First-principles data

PET-OMat-S (machine-learned potential) run on orthorhombic GaAlNAs (Pmm2, no. 25) finished: volume per atom = 16.6 Å³/atom
PET-OMat-S (machine-learned potential) run on Re3B (Cmcm) finished: volume per atom = 12.6 Å³/atom; vs observed: volume 12.21 Å³/atom (diffraction)
DFT (LDA) run on orthorhombic AlB3N2As2 (Pmm2, no. 25) finished: volume per atom = 13.0 Å³/atom
PBE+D3(BJ) run on rhombohedral ScNbPS2 (R3m, no. 160) finished: volume per atom = 18.6 Å³/atom
GFN1-xTB (tight binding) run on trigonal Ga3AlAs4 (P3m1, no. 156), -1.5% uniaxial strain along [0001] finished: volume per atom = 23.2 Å³/atom
EAM (force field) run on 4H-Ag, started as P63/mmc finished: volume per atom = 17.2 Å³/atom; vs observed: volume 18.04 Å³/atom (diffraction)
MACE-MPA-0+D3(BJ) (machine-learned potential) run on monoclinic SnSiO4 (C2, no. 5) finished: volume per atom = 17.9 Å³/atom
PET-OMat-S (machine-learned potential) run on cubic Mo4InSe8 (F-43m, no. 216), -1.5% uniaxial strain along [110] finished: volume per atom = 21.6 Å³/atom
DFT (LDA) run on CuAu-I-type Ga2AsSb finished: volume per atom = 25.0 Å³/atom
DFT-PBEsol run on tetragonal VTaO4 (P-4m2, no. 115), at 4.5 GPa finished: volume per atom = 9.6 Å³/atom
DFT (LDA) run on 4H-GeC, +2% biaxial strain in the (0001) plane finished: volume per atom = 11.8 Å³/atom
DFT-PBEsol run on tetragonal Ba2NbSnO6 (P4/mmm, no. 123), at 5 GPa finished: volume per atom = 13.9 Å³/atom
PET-OMat-S (machine-learned potential) run on monoclinic PtPd2NiGe4 (Pm, no. 6), -1.5% biaxial strain in the (001) plane finished: volume per atom = 15.8 Å³/atom
rigid-ion Morse (force field) run on cubic Ba2ZrTiO6 (Fm-3m, no. 225), +1% biaxial strain in the (001) plane finished: volume per atom = 13.9 Å³/atom
PET-MAD-S 1.6 (machine-learned potential) run on rhombohedral MgTiNi2Bi2 (R3m, no. 160), +2% biaxial strain in the (0001) plane finished: volume per atom = 19.5 Å³/atom
PBE+U run on TaNb2VO10 (Pm), at 4 GPa finished: volume per atom = 13.5 Å³/atom